{"formula": "Al8Cu3Ru", "sg": "C222, orthorhombic", "case": "+2% (010) biaxial strain", "xc": "LDA", "distance from Ru to its farthest first-shell neighbor [angstrom]": 2.545, "lattice strain Δd/d0 of the (010) planes [%]": -2.080}
{"formula": "ordered Cd0.25Mg0.75O", "sg": "Pm, monoclinic", "xc": "PBEsol", "unit cell dimension a [angstrom]": 5.293, "unit cell dimension b [angstrom]": 3.333, "unit-cell parameter c [angstrom]": 5.852, "mass per unit volume [g/cm³]": 4.011, "mean NN distance [angstrom]": 1.993, "∠(a, c) of the conventional cell [°]": 90.36}
{"formula": "NbSbBr", "sg": "P3m1", "case": "+1% biaxial strain in the (0001) plane", "xc": "PBE+D3(BJ)", "cell volume per atom [Å³ per atom]": 23.4}
{"formula": "Mn3TeO6", "sg": "R-3, rhombohedral", "xc": "mBJ", "remark": "not the ground state", "maximum site-projected spin moment [μB]": 4.548}
{"formula": "La2SrP2Cl2", "sg": "Cc, monoclinic", "case": "-0.5% (001) biaxial strain", "xc": "HSE06@PBE", "theoretical minimum direct band gap [eV]": 1.910}
{"formula": "NbW3S7Se", "sg": "P3m1", "case": "-1% uniaxial strain along [1-100]", "xc": "PBE+D3(BJ)", "unit cell dimension a [angstrom]": 3.181, "unit-cell parameter c [angstrom]": 24.25, "mass per unit volume [g/cm³]": 7.360, "mean NN distance [angstrom]": 2.424, "shortest S–X distance (X in the first shell) [angstrom]": 2.400, "distance from S to its farthest first-shell neighbor [angstrom]": 2.444}
{"formula": "ordered W0.5Mo0.5", "sg": "Cmmm, orthorhombic", "case": "uniaxial strain ∥ [001]: +0.5%", "xc": "MACE-MPA-0 (machine-learned potential)", "energy relative to the unstrained structure [meV atom⁻¹]": 0.410, "uniaxial stress (tension positive) [GPa]": 1.655}
{"formula": "C40 TaSi2", "sg": "P6422, hexagonal", "xc": "PBEsol", "mass per unit volume [g/cm³]": 9.135, "mean NN distance [angstrom]": 2.569, "unit cell dimension a [angstrom]": 4.770, "unit-cell parameter c [angstrom]": 6.562, "mean distance between the tantalum site and the 10 closest atoms [angstrom]": 2.693, "measured": "density 9140 kg/m³ (C40), a = 4.784, c = 6.57 Å (diffraction)"}
{"formula": "Ni3Cu3Sn2", "sg": "Pmm2", "case": "+0.5% uniaxial strain along [001]", "xc": "PBEsol", "distance from Ni to its farthest first-shell neighbor [angstrom]": 2.788, "mean strain normal to the load axis [%]": -0.184}
{"formula": "Zn3MgS2Se2", "sg": "Amm2, orthorhombic", "xc": "SevenNet-0 (machine-learned potential)", "ΔEf [eV per atom]": -0.89}
{"formula": "ordered Sc0.5In0.5N", "sg": "R-3m, rhombohedral", "case": "+2% (0001) biaxial strain", "xc": "r2SCAN", "cell volume per atom [Å³ per atom]": 12.4}
{"formula": "Al2NiRu", "sg": "P4/mmm, tetragonal", "xc": "PBEsol", "ΔEf [eV per atom]": -0.69}